Calculated properties

Within GGA-PBEsol, RuCo3Si8 [C2/m] (at 3 GPa) is found to have an atomic volume of 12.8 Å³/atom.
Within CHGNet 0.3.0 (machine-learned potential), α-B (under uniaxial strain of +0.75% in the [1-100] direction) is found to have a lowest zone-centre optic mode frequency (negative when imaginary) of 276.6 1/cm.
In3GaAs4 [P-43m] (on the lattice of In3GaP4) was studied in GGA-PBEsol, where its calculated E_gap equals 0.36 eV. Experimentally, unstrained In0.75Ga0.25As (alloy, F-43m) has a band gap of 0.57 eV (12 K, band-to-band photoluminescence peak).
Within DFT-LDA, Li2Cd2NSb [R3m, #160] is found to have a DOS within ~0.2 eV of EF of 0.201 states/eV per atom.